Computed values

compound, symmetry, case, theory, remark, result, experiment
Hg₂Mg₄SeTe₅, P3m1, +1.6% uniaxial strain along [11-20], r2SCAN, -, unit-cell edge length a 4.548 Å; lattice parameter c 22.15 Å; D_calc 5.028 g/cm^3; average nearest-neighbour interatomic distance 2.755 Å; min. Te–1NN distance 2.785 Å; maximum first-shell bond length around tellurium 2.846 Å, -
NbNiIrPt, Pmmm, -, HSE06, -, density of states within about 0.2 eV of the Fermi energy 0.246 states/eV per atom; ⟨v_F⟩ 4.690 10⁵ m/s; VRH shear modulus G 140.4 GPa; Young's modulus (Voigt–Reuss–Hill average) 361.9 GPa; isotropic Poisson ratio (VRH) 0.288; isotropic aggregate V_P 5.458 km/s, -
Sc2InF7, Cmmm, -, SG4, -, theoretical E_g 3.44 eV, -
Co₄Al₃Ge, P4/mmm, -1% biaxial strain in the (001) plane, PBEsol, -, (001) out-of-plane strain 1.125 %, -
NiAuCu2, R3m, -, PBEsol, -, density of states within about 0.2 eV of the Fermi energy 0.573 states/eV per atom; ⟨v_F⟩ 5.136 10⁵ m/s; spin polarization P close to the Fermi level -26.11 %; VRH shear modulus G 57.77 GPa; Young's modulus (Voigt–Reuss–Hill average) 156.5 GPa; C11 277.8 GPa, -
CoRu₃, C2/m, -, r2SCAN, -, density of states within about 0.2 eV of the Fermi energy 1.094 states/eV per atom; ⟨v_F⟩ 4.582 10⁵ m/s, -
ordered Cd₀.₂₅Mg₀.₇₅Te, Pmm2, -, PBEsol, -, volume per atom 33.6 Å3/atom, -
B4NP2As, R3m, -, mBJ, -, effective mass of electrons 0.35 m_e, -
VNb₂W₃, P4/mmm, -, HSE06, -, theoretical E_g 0.00 eV, -
Cd₄HgSSe₄, R3m, +1.6% biaxial strain in the (0001) plane, LDA, -, energy relative to the unstrained structure 3.930 meV/atom; average in-plane stress (tensile positive) 1.491 GPa, -
bcc barium metal, -, +3% biaxial strain in the (001) plane, HSE06, -, density of states within about 0.2 eV of the Fermi energy 1.131 states/eV per atom; ⟨v_F⟩ 3.880 10⁵ m/s; energy relative to the unstrained structure 4.060 meV/atom; average in-plane stress (tensile positive) 0.315 GPa, -
Rb₄H₂ClBr, P2/m, at 6 GPa, PBEsol, without LO-TO splitting, highest phonon wavenumber at q = 0 (without LO–TO splitting) 833 1/cm, -
Ti2N2O, I4/mmm, -, WC, -, formation energy -2.22 eV/atom, -
zinc blende ZnS, F-43m, +4.5% shear strain between [110] and [001], PBEsol, -, lowest zone-center optical phonon frequency (negative if imaginary) 274.8 1/cm; one-third of the trace of the high-frequency dielectric tensor 6.084; polarization-averaged long-wavelength refractive index 2.467, "unstrained ZnS (cubic, F-43m): electronic permittivity = 5.13, refractive index = 2.4 (at 632 nm, 298 K)"
ordered Mg₀.₅Cd₀.₅S, Pmmn, -, HSE06, doubtful: it includes the strain energy of another functional's geometry, formation energy -1.07 eV/atom, -
NaAsS₂, Pm, -, PBEsol, -, volume per atom 21.7 Å3/atom, NaAsS2 (P21/c): volume = 23.00 Å³/atom (diffraction)
MgHg₄S₃Te₂, I-4m2, -, PBEsol, -, "lowest zone-center optical phonon frequency (negative if imaginary) 19.51 1/cm; direction-averaged lattice contribution to the thermal conductivity at 300 K 0.586 W m⁻¹ K⁻¹; in-plane (⊥ c) lattice thermal conductivity at 300 K 0.667 W m⁻¹ K⁻¹; isotopically pure lattice thermal conductivity κ_pure at 300 K, averaged over x, y and z 0.587 W m⁻¹ K⁻¹", -
CuAgAl₂S₂Se₂, P1, -, evGW0@r2SCAN, -, theoretical E_g 2.38 eV, -
tetragonal GeP, I4mm, -, r2SCAN, -, Debye temperature from elastic constants 439.4 K, -
MgCdZn2Te2S2, Cm, -, optPBE-vdW, -, effective mass of electrons 0.12 m_e, -
BaAg₂Al, R-3m, on the lattice of BaCu2Al, PBEsol, -, "ρ_ab (phonon-limited, 300 K) 12.07 μΩ cm; ρ_c (phonon-limited, 300 K) 52.88 μΩ cm; electron-phonon coupling strength λ 0.424; electron mean free path at 300 K 8.217 nm", -
lithium oxide bromide antiperovskite, -, -, r2SCAN, -, hole eff. mass (directional harmonic avg.) 1.099 m_e, -
NaYOsH₆, F-43m, -, r2SCAN, doubtful, hole eff. mass (directional harmonic avg.) 7.225 m_e, -
Nb11Ru, Immm, -, SevenNet-0 (machine-learned potential), -, volume per atom 17.9 Å3/atom, -
gallia (Ga₂O₃), R-3, at 3 GPa, B1WC, -, theoretical lowest direct bandgap 4.718 eV, "Ga2O3 (β, C2/m) at ambient pressure: smallest direct gap = 4.9 eV (ARPES)"
IrPdNi2Si2, P4mm, -, HSE06, -, C33 399.3 GPa; C44 97.65 GPa; isotropic Poisson ratio (VRH) 0.351; isotropic aggregate V_P 5.673 km/s; transverse wave speed c_T in a polycrystalline solid 2.716 km/s; Debye temperature from elastic constants 394.8 K, -
Mg₂Zn₂TeS₃, Cm, -, PBEsol, -, Debye temperature from elastic constants 287.0 K, -
elemental chlorine (Cl), P2₁/c, at 1.5 GPa, rVV10, -, volume per atom 23.9 Å3/atom, Cl (Cmce) at ambient pressure: volume = 29.05 Å³/atom (diffraction)
ScZr₃, P4/mmm, -, PET-OMat-S (machine-learned potential), -, VRH shear modulus G 24.65 GPa; Young's modulus (Voigt–Reuss–Hill average) 66.51 GPa; C11 112.2 GPa; C12 44.94 GPa; C13 64.34 GPa; C33 89.94 GPa, -
Cu4Zr2Se3S3, Cm, -, r2SCAN+D3(BJ), -, hole eff. mass (directional harmonic avg.) 0.613 m_e; ΔE_mix vs. C2/m Cu₂ZrS₃ and C2/m Cu₂ZrSe₃ 10.33 meV/atom, -
TlCdRhCl₆, P312, "+1% biaxial strain in the (10-10) plane, other dimensions held", optB88-vdW, -, theoretical lowest direct bandgap 1.603 eV, -
Zn₃Ag₅Al₄, Cm, -, PBEsol, doubtful: the cell and its end members may not have kept one structure, ΔE_mix vs. Cmcm Ag₂Al and Cmcm Zn₂Al -32.39 meV/atom, -